First-principles data

ordered W$_{0.75}$Mo$_{0.25}$Si$_2$ (P2/m, No. 10) by RPBE => calculated E$_{gap}$ 0.00 eV
Co$_3$Cu$_4$Ti (P3m1, No. 156) by PBE (remark: doubtful: it includes the strain energy of another functional's geometry) => E$_f$ 0.13 eV per atom
epsilon-InSe by LDA (remark: without LO-TO splitting) => highest phonon wavenumber at q = 0 (without LO–TO splitting) 235 cm-1 [expt.: highest zone-centre phonon = 226 cm⁻¹ (Raman scattering)]
YInO$_3$ (R32, No. 155) by PBE => bulk modulus 143 GPa
cubic K$_3$Sb by SCAN (remark: without LO-TO splitting) => highest phonon wavenumber at q = 0 (without LO–TO splitting) 124 cm-1
IrCu (P$\bar{6}$m2, No. 187) by PBE => E$_f$ 0.13 eV per atom
FeNiGe (P6$_3$/mmc, No. 194), ε$_{biax}$ = +0.8% in the (11$\bar{2}$0) plane by LDA (VWN) => electronic density of states near the Fermi level (within about 0.2 eV) 1.111 states/eV per atom, spin polarisation near the Fermi level -53.89 %, maximum spin magnetic moment on a single atom 2.174 μ_B
CoNiSi$_2$ (Pmm2, No. 25), applied [001]–[010] shear of +4.5% by r2SCAN => electronic density of states near the Fermi level (within about 0.2 eV) 0.247 states/eV per atom, average band velocity magnitude at E$_F$ 5.133 10⁵ m/s, spin polarisation near the Fermi level -30.46 %, maximum spin magnetic moment on a single atom 0.554 μ_B
rock-salt TiN (Fm-3m), +0.5% uniaxial strain along [001] by r2SCAN => lowest optical phonon frequency at Γ (imaginary shown as negative) 505.3 cm-1
rock-salt SiC by revTPSS => electronic density of states near the Fermi level (within about 0.2 eV) 0.142 states/eV per atom
RuIr2NbO8 (Cmm2), -0.5% biaxial strain in the (001) plane by SevenNet-l3i5 (machine-learned potential) => volume 11.2 Å³ per atom
ZrHfTi$_2$O$_8$ (P$\bar{1}$, No. 2) by PBE => E$_f$ -3.24 eV per atom
Ga$_2$AlP$_2$As (P3m1, No. 156), +1% axial strain in the [1$\bar{1}$00] direction by GFN1-xTB (tight binding) => strain energy per atom 0.614 meV atom⁻¹, tension-positive uniaxial stress 0.904 GPa
Pb$_2$NiWO$_6$ (Fm$\bar{3}$m, No. 225), -1% axial strain in the [001] direction by PBEsol => magnetic moment 0.20 μ_B/atom
SnGeBi$_2$Te$_5$ (P1, No. 1), P1 site ordering, fraction of unlike pairs = 44% by PBEsol => volume 32.2 Å³ per atom
NaBa3N (P63/mmc) by HSE06 => calculated E$_{gap}$ 0.00 eV [expt.: band gap = 0 eV (metallic, no gap)]